With PBE, we obtain for Co9S8 in #139 an a-axis lattice constant of 6.923 Å and a unit-cell edge length c of 9.791 Å.
Calculations on the AlGaInP3(11-20) surface in #156 (8.0 Å film) with HSE06@PBE yield a theoretical smallest direct gap of 2.342 eV.
With r2SCAN, we obtain for Li3NaH8O4Cl4 in #12 a formation enthalpy of -1.47 eV atom⁻¹.
Calculations on an ultrathin sheet of MoW3S7Te in #8 (2 layers) with r²SCAN+D3(BJ) yield an electron effective mass of 0.38 m_e.
Calculations on an ultrathin sheet of 1T-PtSe2 in #164 (2 layers) with PBE+D3(BJ) yield an electron affinity of 4.57 eV.
With MACE-MPA-0 (machine-learned potential), we obtain for a bismuth-for-arsenic substitution (Bi_As) in ilmenite-type LiAsO3 (1 in 8) a substitution energy of 2.22 eV.
With PBEsol, we obtain for the Al2NiRu(110) surface in #123 (8.4 Å film) a vacuum work function of 4.89 eV.
Calculations on a selenium-for-tellurium substitution (Se_Te) (site 2 of 2) in In2RbCsTe4 in #5 (1 in 16) with MACE-MPA-0 (machine-learned potential) yield a substitution energy of -0.30 eV.
Calculations on BiBr3 in #12 with PBE+D3(BJ) yield a V/N of 35.4 Å^3/atom. When it is measured, the volume is 36.37 Å³/atom (diffraction).
With PET-OMat-S (machine-learned potential), we obtain for the NiCoAs2(001) surface in #58 (3.6 Å film) a surface energy γ of 0.54 J/m².
Calculations on GeSb2Se2Te2 in #160 with r²SCAN+rVV10 (remark: doubtful: it includes the strain energy of another functional's geometry) yield a formation enthalpy of -0.15 eV atom⁻¹.
With rVV10, we obtain for a sheet of PbBi2Se4 in R-3m (2 layers) an E_vac − E_VBM of 5.68 eV.